| crystal | symmetry | case | method | remark | result | expt. |
|---|---|---|---|---|---|---|
| Ba3CdO4 | Cmmm | - | PBEsol | - | heat of formation -2.14 eV/atom | - |
| vanadium diphosphide | C2/m | - | r²SCAN | without LO-TO splitting | highest Γ-point phonon frequency 447 1/cm | - |
| Pt2Ag | P-3m1 | - | r²SCAN | - | phonon resistivity ρph perpendicular to c at T = 300 K 7.936 micro-ohm cm; phonon contribution to the c-axis resistivity at 300 K 11.53 micro-ohm cm; e-ph coupling constant 0.366; electronic MFP λe (T = 300 K) 9.163 nm | - |
| Ca5Ga | P4/mmm | - | AM05 | - | heat of formation -0.14 eV/atom | - |
| Sc2HfN2 | R-3m | - | rVV10 | without LO-TO splitting | highest Γ-point phonon frequency 487 1/cm | - |
| NaLiS2 | P-6m2 | - | BEEF-vdW | - | heat of formation -0.86 eV/atom | - |
| RbY2InS4 | P-6m2 | +2% biaxial strain in the (11-20) plane | optB88-vdW | - | average volume per atom 27.1 Å^3/atom | - |
| Fe3CoMn2 | P4/mmm | under 2.5 GPa | PBEsol | doubtful: the average over energy may be far from the value at the Fermi level itself, and can even change the other way | density of states N(E) averaged over approximately EF ± 0.2 eV 1.219 states/eV per atom | - |
| Hf2W3Mn | R-3m | - | MACE-MPA-0 (machine-learned potential) | - | K0 232 GPa | - |
| SiGeC2 | P-4m2 | - | PBEsol | - | Hill-averaged shear modulus GH 167.5 GPa; Young's modulus (Voigt–Reuss–Hill average) 394.4 GPa; highest Gamma-point phonon wavenumber of the calculated cell 790.8 1/cm; mixing enthalpy with respect to F-43m SiC and F-43m GeC 6.702 meV atom⁻¹; Hill-averaged Poisson ratio 0.177; longitudinal wave velocity of the polycrystalline aggregate 9.564 km s⁻¹ | - |
| γ-Sr2GeSe4 | - | -0.75% (001) biaxial strain | r²SCAN | - | average volume per atom 29.1 Å^3/atom | unstrained Sr2GeSe4 (Ama2): volume 28.70 Å³/atom (diffraction) |
| ZrTiSe3Te | P3m1 | - | HSE12 | - | computed Eg 0.00 eV | - |